First-principles data

GGA-PBEsol gives dhcp Al a volume of 16.1 Å³ per atom. As measured, Al (Fm-3m) has a volume of 16.41 Å³/atom (diffraction).
vdW-DF-cx gives Al4ZnCdO8 (No. 216) a computed band gap of 3.21 eV.
PBE0@PBE predicts that CuAu-ordered GaAlAs2 has a computed band gap of 2.19 eV.
PET-MAD-S 1.6 (machine-learned potential) gives W2MoO9 (Cmmm) a volume of 14.9 Å³ per atom.
PBE+D3(BJ) gives ReMoS3Te (No. 156) a volume of 19.0 Å³ per atom.
GGA-PBE gives HgMnPI (No. 156) a density of 6.446 g/cm³, a mean distance to the nearest neighbour of 2.752 Å, a lattice constant a of 3.659 Å, a lattice constant c of 9.183 Å and a mean distance from the Hg site to its 4 nearest neighbours of 3.485 Å.
GGA-PBE gives LiF2H (No. 166) (-1% biaxial strain parallel to (0001)) (remark: without LO-TO splitting) a highest zone-center phonon of 1644 cm⁻¹.
HSE06@PBE gives InAgKCsCl6 (No. 119) a computed band gap of 2.23 eV.
GGA-PBEsol gives SnGeTiSiO8 (No. 44) a formation energy of -2.27 eV per atom.
PBEsol+D3 gives Al2Ga2P3As (No. 38) (+2.4% uniaxial deformation along [010], cell otherwise fixed) an energy relative to the unstrained cell of 5.584 meV/atom and a uniaxial stress, positive in tension of 3.569 GPa.
GGA-PBEsol predicts that Mn2Se3 (No. 148) has a formation energy of -0.40 eV per atom.
r²SCAN gives HfCoSi (F-43m) a density of states within about 0.2 eV of the Fermi level of 0.875 states/eV per atom, a mean Fermi velocity of 2.307 10⁵ m/s, a spin polarisation near the Fermi level of -68.75 % and a largest spin moment on one atom of 0.576 μB.
HSE06@PBE gives Ge2SnMgO4 (No. 99) (external pressure of 1.5 GPa) a computed band gap of 2.12 eV.
PBE+D3(BJ) predicts that AuO2 (No. 63) (+3% equibiaxial strain in (001), other strain components zero) has a density of states within about 0.2 eV of the Fermi level of 0.800 states/eV per atom, an energy relative to the unstrained cell of 13.85 meV/atom and a mean in-plane stress, positive in tension of 5.650 GPa.
r²SCAN predicts that NbCrS4 (No. 187) (remark: doubtful) has a density of states within about 0.2 eV of the Fermi level of 0.459 states/eV per atom.
r2SCAN+rVV10 predicts that TiMo3N4 (P2/m) has a density of states within about 0.2 eV of the Fermi level of 0.419 states/eV per atom.
GGA-PBEsol gives TiHfSr2O6 (No. 123) (external pressure of 10 GPa) (remark: doubtful) a hole mass (harmonic mean over directions) of 1.174 m_e.
GGA-PBE predicts that LiCu3 (I4/mmm) (-1% biaxial strain in the (110) plane) has a density of states within about 0.2 eV of the Fermi level of 0.307 states/eV per atom, a mean Fermi velocity of 8.891 10⁵ m/s, an energy relative to the unstrained cell of 1.433 meV/atom and a mean in-plane stress, positive in tension of -1.742 GPa.
GGA-PBEsol gives BaSrIn4As4 (P-3m1) (remark: doubtful: it includes the strain energy of another functional's geometry) a formation energy of -0.59 eV per atom.
BLYP predicts that BiRbO3 (No. 221) (remark: doubtful) has a density of states within about 0.2 eV of the Fermi level of 0.726 states/eV per atom.
PET-OMAD-S (machine-learned potential) gives CuAl (No. 166) (under uniaxial strain of +1.5% in the [0001] direction) a volume of 13.4 Å³ per atom. Measurements on unstrained CuAl (C2/m) find a volume of 14.03 Å³/atom (diffraction).
WC predicts that Ni2PtCoCu4 (No. 123) has a magnetic moment of 0.32 μB per atom.
GGA-PBEsol gives NiFeMn2 (No. 99) (under uniaxial strain of +3% in the [100] direction) (remark: doubtful) a volume of 10.7 Å³ per atom.
PET-OMAD-S (machine-learned potential) gives CuW (No. 123) (-1% biaxial strain parallel to (001)) a lowest optical phonon at the zone centre (negative if imaginary) of 143.8 cm⁻¹.
HSE06@PBE predicts that Zr2InRbO6 (No. 121) (external pressure of 2 GPa) has a computed band gap of 3.20 eV.
HSE06 predicts that Ti3HfO8 (No. 12) (+1.2% shear deformation between [001] and [010]) has a computed band gap of 3.41 eV.
r²SCAN predicts that Zr2SnBaO6 (No. 25) (remark: doubtful) has a hole mass (harmonic mean over directions) of 2.442 m_e.
revPBE predicts that NaCl-type SrTe has a volume of 39.1 Å³ per atom.
LDA gives Cu2La (No. 191) a lowest optical phonon at the zone centre (negative if imaginary) of 116.4 cm⁻¹.
GGA-PBEsol gives Cs2Sn2Cl3Br3 (P4mm) (+1.6% biaxial strain in the (110) plane) (remark: doubtful) an energy relative to the unstrained cell of 1.469 meV/atom.
GGA-PBE gives WNa3N3 (No. 9) (+0.5% biaxial strain parallel to (010)) a longest distance from Na to its first shell of neighbours of 2.757 Å and a strain normal to the (010) plane of -0.438 %.
r²SCAN gives SnMoTe4 (No. 156) (remark: doubtful: it includes the strain energy of another functional's geometry) a formation energy of 0.02 eV per atom.